First-principles data

L12 ZrRh3 | RPBE | G (polycrystalline average) 106 GPa | polycrystalline Young's modulus E 271 GPa | isotropic Poisson's ratio 0.272 | elastic stiffness constant C11 298 GPa | elastic stiffness constant C12 148 GPa | elastic stiffness constant C13 148 GPa
tellurium tetrachloride (TeCl4) in C2/c, No. 15 | optB86b-vdW | formation energy per atom -0.8 eV per atom; vs experiment: formation enthalpy -326.4 kJ/mol (298 K)
rhenium phosphide (Re2P) in Pnma, No. 62 | vdW-DF2 | elastic stiffness constant C33 386 GPa | elastic stiffness constant C44 155 GPa | elastic stiffness constant C66 144 GPa
claudetite (diarsenic trioxide) in P2_1/c, No. 14, on the r2SCAN+rVV10 structure | QSGW | theoretical smallest direct gap 7.23 eV; vs experiment: band gap 4.0 eV (monoclinic)
monoclinic copper(II) oxide | GGA-PBEsol | volume 11 Å³/atom; vs experiment: volume 10.11 Å³/atom (diffraction)
full-Heusler LiPd2Ge | SCAN | lattice parameter a 5.989 Å; vs experiment: a = 6.008 Å (Heusler L21, 300 K, powder XRD)
barium silver germanide (Ba4Ag3Ge20) in Pm-3n, No. 223 | r²SCAN | formation energy per atom -0.3 eV per atom
orthorhombic barium bromide in Pnma, No. 62 | vdW-DF3-opt2 | formation energy per atom -2.3 eV per atom; vs experiment: formation enthalpy -180.38 kcal/mol (298 K)